Simulation summary

Compound; Space group; Case; Theory; Remark; Result; experiment
MnAl2O4; Fd-3m; on the lattice of MnV2O4; PBEsol; -; largest spin moment on one atom 4.307 μB; unstrained MnAl2O4 (cubic, Fd-3m): ordered moment 3.91 μB (for Mn, 4.2 K)
Cr2ZrHf2N5; I4/mmm; -; PBE; doubtful; largest spin moment on one atom 2.652 μB; -
CrHgSbO4; Pnma; -; r2SCAN; -; largest spin moment on one atom 3.520 μB; -
La2NiO4; Cmce; -; r2SCAN; -; largest spin moment on one atom 1.560 μB; ordered moment 1.7 μB (for Ni, roughly, by neutron diffraction)
LuTeVO6; P-31c; -; PBE+U; -; largest spin moment on one atom 0.000 μB; -
Mn4Te3Se; R-3m; +1.5% uniaxial strain along [0001], other dimensions held; PBE; -; largest spin moment on one atom 4.434 μB; -
FeCdSe2; Cm; +1.5% shear, axes [001] and [010]; PBEsol; -; "largest spin moment on one atom 2.961 μB; energy relative to the unstrained cell 0.186 meV/atom; shear stress 0.205 GPa"; -
NiCo3Sr6O12; P1; -; PBE+U; -; largest spin moment on one atom 2.700 μB; -
HfTi2VO8; P2; -1% uniaxial strain along [010]; LDA; -; "largest spin moment on one atom 0.787 μB; energy relative to the unstrained cell 0.576 meV/atom; uniaxial stress, positive in tension -1.529 GPa"; -
FeTa4Ge3; I4/mcm; -; PBE; -; largest spin moment on one atom 2.400 μB; -
RhEu2Si3; P6/mmm; -; PBE+U; -; largest spin moment on one atom 6.700 μB; -
NbRuBa2O6; P4/mmm; -; HSE03; -; largest spin moment on one atom 0.835 μB; -
rhombohedral perovskite MnLaO3; -; moments aligned ferromagnetically; PBE+U; -; largest spin moment on one atom 3.872 μB; MnLaO3 (orthorhombic, Pnma): ordered moment 3.7 μB (for Mn, 4.2 K)
Pb3FeLa5; P63/mcm; -; PBE; -; largest spin moment on one atom 0.430 μB; -
MnS; R-3m; -; PW91; -; largest spin moment on one atom 4.081 μB; MnS (α, Fm-3m): ordered moment 5 μB (for Mn, low temperature, neutron diffraction)
Cr2Sc5Li4; Pbam; -; PBE; -; largest spin moment on one atom 2.700 μB; -
Ca2Mn2N; P4/mmm; +1% biaxial strain in the (001) plane; HSE06; doubtful: differences from other cells or methods may come from unequal k-meshes, smearings or other settings; largest spin moment on one atom 4.450 μB; -
MnSr2O4; I4/mmm; -; HSE06; -; largest spin moment on one atom 2.553 μB; ordered moment 2.42 μB (K2NiF4 type, for Mn, along c, neutron diffraction)
MoCrN2; P3m1; in the unit cell of WMoN2; PBEsol; doubtful; largest spin moment on one atom 1.820 μB; -
Ag2ReCl6; R-3; -0.8% (0001) biaxial strain; rev-vdW-DF2; -; "largest spin moment on one atom 2.257 μB; energy relative to the unstrained cell 0.664 meV/atom; mean in-plane stress, positive in tension -0.410 GPa"; -
MnCl2; C2/m; +3% shear strain between [010] and [100]; rev-vdW-DF2; -; "largest spin moment on one atom 4.401 μB; energy relative to the unstrained cell 1.203 meV/atom; shear stress 0.578 GPa"; -
MnO; R-3m; -; PBEsol+U; -; largest spin moment on one atom 4.506 μB; ordered moment 4.7 μB (NaCl type, rhombohedrally distorted, for Mn)
ordered MnSe0.5Te0.5; R-3m; +2.4% shear, axes [11-20] and [1-100]; PBEsol; -; "largest spin moment on one atom 3.991 μB; energy relative to the unstrained cell 1.332 meV/atom; shear stress 0.880 GPa"; -
Eu6AgIn; P-6m2; -; r2SCAN; -; largest spin moment on one atom 7.154 μB; -
Mn3MgLi2O8; R-3m; -0.8% (0001) biaxial strain; PBEsol; -; largest spin moment on one atom 2.725 μB; unstrained Mn3MgLi2O8 (cation-ordered cubic spinel, P4332): ordered moment 3 μB (powder, for Mn, 1.8 K, SQUID magnetisation isotherm up to 7 T)
CrZrGe2; Immm; -; PBE; -; largest spin moment on one atom 0.250 μB; -
Mn2NCl; P3m1; ↑↓↑↓ spin stacking of (11-20) planes; HSE03; -; largest spin moment on one atom 4.016 μB; -
Cs2Rb4Mn2O5; C2/m; -; PBE+U; -; largest spin moment on one atom 4.420 μB; -
LaCrO3; Pm-3m; -; PBEsol; not the ground state; largest spin moment on one atom 2.515 μB; LaCrO3 (Pnma): ordered moment 2.8 μB (powder, for Cr, neutron diffraction)
VBiZn4O8; C2/m; -; PBE+U; -; largest spin moment on one atom 0.960 μB; -
hexagonal MnTe; -; -; HSE06; -; largest spin moment on one atom 4.387 μB; ordered moment 5 μB (NiAs type, for Mn)
Li6NiCl8; Fm-3m; -; PBE; -; largest spin moment on one atom 1.473 μB; -